We ran r2SCAN+rVV10 on Ra3Nb2O8 in R-3m and found that its energy of formation is -3.1 eV per atom. When LiCuO in I4/mmm is calculated with r2SCAN+rVV10, the energy of formation is -1.3 eV per atom. As measured, it has a formation enthalpy of -391.9 kJ/mol (powder, 298 K, oxide melt drop solution calorimetry). We ran r2SCAN on wurtzite gallium monophosphide and found that its energy of formation is -0.5 eV per atom. Experiment gives GaP (F-43m) a formation enthalpy of -103.8 kJ/mol (from red phosphorus). When Co3Rh4Cd in P4/mmm is calculated with r2SCAN, the energy of formation is 0.0 eV per atom. When K2Sr3O4 in P-3m1 is calculated with r2SCAN, the energy of formation is -2.3 eV per atom. We ran r2SCAN+U on NaNi3O6 in C2/m and found that its energy of formation is -1.0 eV per atom. When Cs2Al2S3Br2 in P-43m is calculated with PBE, the energy of formation is -1.4 eV per atom. We ran r2SCAN on AuUTe in Pnma and found that its energy of formation is -0.8 eV per atom. When KCrO2 (potassium chromite) in P6_3/mmc is calculated with PBE, the energy of formation is -1.8 eV per atom. When Cs3Ac2Br9 in P321 is calculated with PBE, the energy of formation is -1.9 eV per atom. When TiIrP in F-43m is calculated with PBE, the energy of formation is -0.9 eV per atom. We ran r2SCAN on Sc2BC2 in I4/mmm and found that its energy of formation is -0.7 eV per atom. When Li2CoF4 in Cmmm is calculated with r2SCAN+rVV10, the energy of formation is -2.7 eV per atom. When AgCrS2 (silver chromium disulfide) in R-3m is calculated with r2SCAN, the energy of formation is -0.7 eV per atom. When CuHgReO4 in F-43m is calculated with r2SCAN, the energy of formation is -1.2 eV per atom. We ran r2SCAN on K2SrHfO4 in P2/c and found that its energy of formation is -2.8 eV per atom.